Rh3LuB2 (No. 191) was studied in DFT-r2SCAN, where its volume equals 12.9 Å³/atom.
Within DFT-r2SCAN, GdB2O5H (No. 14) is found to have a volume of 8.7 Å³/atom.
Ag3PSe4 (Pmn21) was studied in DFT-HSE06, where its volume equals 25.3 Å³/atom.
VReOF5·4H2O (No. 4) was studied in r2SCAN+U+rVV10, where its volume equals 8.9 Å³/atom.
spinel Rh2CdO4 was studied in r2SCAN+U, where its volume equals 12.2 Å³/atom.
Bi3Mn2O6Cl (P2/c) was studied in r2SCAN+U+rVV10, where its volume equals 17.2 Å³/atom.
Within DFT-r2SCAN, ZrBa6O8 (No. 139) is found to have a volume of 19.6 Å³/atom.
Within PBE0, Ca3Na2Si3O10 (No. 15) is found to have a volume of 13.2 Å³/atom. Experimentally, it has a volume of 13.76 Å³/atom (diffraction).